{"compound": "Y₂WN₄", "space_group": "Fddd, no. 70", "method": "PBEsol", "electron band mass [m_0]": 0.34}
{"compound": "ordered ZnSn₀.₅Si₀.₅As₂", "space_group": "I4̄2m, no. 121", "system": "at 1 gigapascals", "method": "PBEsol", "V/N [Å³/atom]": 22.7}
{"compound": "La₃Y₂LuSe₃S₃", "space_group": "Cm, no. 8", "method": "r²SCAN+SOC", "electronic density of states near the Fermi level (within about 0.4 eV) [states/eV per atom]": 0.436, "energy relative to the composition-weighted average of LaYSeS and LaLuSeS in their R3m forms [meV/atom]": 1.469}
{"compound": "Ag₂CdVS₂Te₂", "space_group": "Fmm2, no. 42", "method": "r2SCAN", "V/N [Å³/atom]": 26.8}
{"compound": "ordered Hf₀.₅Ti₀.₅Te₂", "space_group": "P2/m, no. 10", "system": "at 1.5 gigapascals", "method": "rVV10", "electronic density of states near the Fermi level (within about 0.2 eV) [states/eV per atom]": 0.401}
{"compound": "ordered Cd₀.₁₂₅Hg₀.₃₇₅Zn₀.₅Te", "space_group": "P3m1, no. 156", "method": "PBEsol", "C44 [GPa]": 15.40, "νH": 0.328, "polycrystalline longitudinal sound velocity [km s⁻¹]": 3.196, "aggregate shear-wave velocity VS [km s⁻¹]": 1.617, "elastic-constant Debye temperature TD [K]": 171.7}
{"compound": "Zn₃SnTe₄", "space_group": "I4̄2m, no. 121", "method": "mBEEF", "calculated electronic band gap [eV]": 0.46}
{"compound": "Eu₂CuZn", "space_group": "R3m, no. 160", "method": "r²SCAN+D3(BJ)", "V/N [Å³/atom]": 27.1}
{"compound": "Re₃Al₂Si₄", "space_group": "C2, no. 5", "method": "r2SCAN", "formation energy from the elements [eV atom⁻¹]": -0.34}
{"compound": "Sr₂PdAuN", "space_group": "P4/mmm, no. 123", "method": "r2SCAN", "remark": "doubtful", "isotropically averaged Drude plasma energy [eV]": 1.593, "c-axis unscreened plasma energy [eV]": 2.094, "ρ0 × λ (∥ c) [10⁻¹⁶ Ω m²]": 38.42}
{"compound": "Y4AsP2Se", "space_group": "P2/m", "system": "-1.5% biaxial strain in the (001) plane", "method": "r2SCAN", "maximum distance from Se to its first-shell neighbors [Å]": 2.919, "ε⊥ (normal to the (001) plane) [%]": 1.102}
{"compound": "aluminium thiophosphate", "space_group": "I4̄, no. 82", "method": "PET-OMAD-S (machine-learned potential)", "V/N [Å³/atom]": 22.0, "experiment": "AlPS4 (P222): volume 23.99 Å³/atom (diffraction)"}